Simulation summary

Formula, Space group, experiment, Method, Result
mercury titanate, R3c, -, GGA-PBE, density 8.22 g/cm³; energy above competing phases 114 meV/atom; cohesive energy 4.81 eV/atom
vanadyl molybdate, P4/n, "ordered moment 0.41 μB (for V, 2 K, neutron powder diffraction)", r2SCAN+U, largest atomic moment 0.66 μB; magnetisation 0.00 T; lead of parallel spins over the best other order -12.9 meV per magnetic atom
CdCs₂I₂Cl₂, I4/mmm, -, r²SCAN, energy of formation -1.67 eV/atom
AgMgLaP₂, P3m1, -, r2SCAN+rVV10, volume 21.9 Å³/atom
Tl2PbSnF6, P1, -, r2SCAN+rVV10, density 7.59 g/cm³; cohesive energy 3.92 eV/atom
RuMg₂H₆, Fm3̄m, -, r2SCAN+rVV10, theoretical band gap 3.49 eV
Ca2Ni17, R-3m, -, r²SCAN, net moment 0.54 μB/atom
Zr2TiPb, Fm-3m, -, GGA-PBE, net moment 0.47 μB/atom
TcAgF₇, P1̄, -, r2SCAN+rVV10, energy of formation -1.97 eV/atom
SnInCsS₄, P2₁/m, "SnInCsS4 (β, cubic): density 3.85 g/cm³ (calculated from X-ray cell)", GGA-PBE, density 3.86 g/cm³; energy above competing phases -16 meV/atom; cohesive energy 3.38 eV/atom
CrVB₂O₆, R3̄, -, GGA-PBE, density 4.07 g/cm³; energy above competing phases 19 meV/atom; cohesive energy 6.30 eV/atom
RbF₂, Pa3̄, -, r²SCAN, energy of formation -1.97 eV/atom
HfCrF₆, I4/mmm, -, r2SCAN+rVV10, energy of formation -3.52 eV/atom
N₂S₃ClF, P2₁, -, r2SCAN+D4, density 2.07 g/cm³; energy above competing phases 326 meV/atom
HgMgCeLi, P4/nmm, -, HSE06, theoretical band gap 0.00 eV
IrMnK₂O₆, R3, -, r²SCAN, energy of formation -1.50 eV/atom
TlI₂, P3̄m1, -, r2SCAN+rVV10, volume 38.6 Å³/atom
potassium ferrite, Ima2, "KFeO2 (Pbca): formation enthalpy -691 kJ/mol (298 K, thermochemical tables)", r2SCAN+U, energy of formation -1.78 eV/atom
MgCu₂O₄, I4₁/a, -, LDA, density 5.55 g/cm³
hexagonal cesium tetrafluoroaluminate, P6̄2m, -, HSE06, theoretical band gap 9.18 eV
SnAuF₈, C2/m, -, GGA-PBE, largest atomic moment 0.41 μB; magnetisation 0.00 T; lead of parallel spins over the best other order -11 meV per magnetic atom
CuMnGe, P3m1, -, r²SCAN, density 6.55 g/cm³; cohesive energy 3.64 eV/atom; states at Fermi level 0.195 per eV per atom
copper manganite, Imma, CuMn2O4 (Fd-3m): density 5270 kg/m³, r²SCAN, density 5.48 g/cm³; energy above competing phases 7 meV/atom
Nb₂S₉, C2, -, HSEsol, theoretical least direct gap 2.24 eV; density 2.58 g/cm³; energy above competing phases 161 meV/atom